Simulation summary

Formula	Space group	Case	experiment	Functional	Remark	Result
MgNiTi3SnO10	P-1	-	-	DFT-HSE06	-	calculated band gap 4.12 eV
Rh2AgSn	Fm-3m	-	-	DFT-r2SCAN	-	shear modulus 61 GPa; Young's modulus 165 GPa
UB2C	R-3m	dilute limit of Cu doping	-	DFT-r2SCAN	-	heat of solution of Cu 2.46 eV; heat of solution of Cu at saturation 2.46 eV; change of volume by one atom of Cu 10.6 Å³; excess of the heat at saturation over that from the element 0.00 eV
MoO2	I41/amd	-	MoO2 (P21/c): volume = 10.83 Å³/atom (diffraction)	r²SCAN+U	-	volume 12.9 Å³ per atom
(001)-oriented Ba3ScBi3 surface	Cmce	-	-	r²SCAN+rVV10	-	surface energy 0.40 J/m²
(170)-oriented CaPtGa2 surface	Cmcm	-	-	DFT-r2SCAN	-	work function 3.20 eV
2H-SiC	P63mc	-	band gap = 3.3 eV (2H, 298 K, indirect, approximate)	evGW0	-	calculated band gap 3.57 eV
double perovskite Sr2AlSbO6	-	-	-	DD-r²SCANH with spin-orbit coupling	-	calculated band gap 5.65 eV
PtRuP8F24	C2	-	-	HSE06+D3	-	net moment 0.00 μB per atom
Mg3AsI3	P-3m1	-	-	DFT-r2SCAN	-	net moment 0.00 μB per atom
Th2CuAu3	P6/mmm	-	-	DFT-r2SCAN	-	shear modulus 34 GPa; Young's modulus 92 GPa
Mg3WN4	I-42m	-	-	r²SCAN+rVV10	-	energy of formation -1.06 eV per atom
(107)-oriented Ni2CuZn4 surface	I4/mmm	slab: large	-	DFT-r2SCAN	-	adsorption energy of H by r2SCAN -0.60 eV; adsorption energy of S by r2SCAN -1.67 eV; adsorption energy of H less that of S by r2SCAN 1.07 eV
VMnSi4	P6422	-	-	DFT-r2SCAN	-	calculated least direct gap 0.67 eV
TaN	R-3m	-	-	DFT-r2SCAN	-	net moment 0.00 μB per atom
(100)-oriented SrLaPrCo2ThO8 surface	P4mm	-	-	DFT-r2SCAN	-	surface energy 1.06 J/m²
Mn4MoN5	R3m	-	-	DFT-r2SCAN	-	energy of formation -0.60 eV per atom
SrCaIr4	P-3m1	-	-	DFT-r2SCAN	-	shear modulus 72 GPa; Young's modulus 191 GPa
Ti2V5W2Cd5	P4/mmm	-	-	DFT-r2SCAN	-	net moment 0.00 μB per atom
SnTeO4F2	P2/c	-	-	r²SCAN+rVV10	-	net moment 0.00 μB per atom
(121)-oriented MgGaAlO4 surface	Imma	-	-	DFT-r2SCAN	may be polar	surface energy 1.83 J/m²
GeAs2O7	P-1	-	-	r²SCAN+rVV10	-	net moment 0.00 μB per atom
TaW2Si6	C222	slab: large	-	DFT-r2SCAN	−0.53 eV on another face	adsorption energy of H by r2SCAN -0.29 eV
Sn2Nb2O7	C2/c	-	-	r²SCAN+rVV10	-	volume 13.7 Å³ per atom